Calculated properties

At the DFT-PBE level, hexagonal CrFeNi<sub>2</sub>P<sub>2</sub> (P-62m, hexagonal) shows a magnetic moment of 0.5 μB/atom.
At the DFT-PBE level, MgCr2S4 (Fd-3m) (at 5 GPa) shows a magnetic moment of 0.9 μB/atom.
According to DFT-PBE, CoNi2Cu (P4mm) (-2% biaxial strain in the (001) plane) has a magnetic moment of 0.7 μB/atom.
At the DFT-PBE level, a 2D sheet of NiO (in-plane strain: +2%, biaxial) shows a magnetic moment of 0.6 μB/atom.
At the DFT-r2SCAN level, rhombohedral AlMn<sub>2</sub>O<sub>6</sub>Re (R3, rhombohedral) shows a magnetic moment of 0.8 μB/atom.
According to DFT-PBE, tetragonal AlMnNi<sub>6</sub> (P4/mmm, tetragonal) has a magnetic moment of 0.7 μB/atom. Measurements on AlMnNi6 (alloy, Pm-3m) find a saturation moment per atom of 0.4662 μB (vibrating sample magnetometer down to 4.2 K).
At the PW91 level, cubic perovskite FeO<sub>3</sub>Sr (Pm-3m, cubic) (opposite spins on successive (001) layers) shows a magnetic moment of 0.0 μB/atom. When FeO3Sr (Pm-3m) is measured, the saturation moment per atom is 0.7 μB (in a saturating field, 4 K, pulsed-field magnetization along [111]).
At the rVV10 level, cubic CoS<sub>6</sub>Sr<sub>2</sub>W (Fm-3m, cubic) (under 2 GPa) shows a magnetic moment of 0.1 μB/atom.
According to DFT-PBEsol, trigonal AlCo<sub>2</sub>Cu (P3m1, trigonal) has a magnetic moment of 0.7 μB/atom.
According to rev-vdW-DF2, monoclinic CrF<sub>3</sub>MoN<sub>3</sub> (Cm, monoclinic) has a magnetic moment of 0.1 μB/atom.
At the DFT (LDA) level, Mn2SSe (P-6m2) shows a magnetic moment of 0.0 μB/atom.
At the DFT-PBEsol level, monoclinic AlFe<sub>3</sub>GeMo<sub>3</sub> (Pm, monoclinic) (+2.4% biaxial strain parallel to (010), zero out-of-plane strain) shows a magnetic moment of 0.8 μB/atom.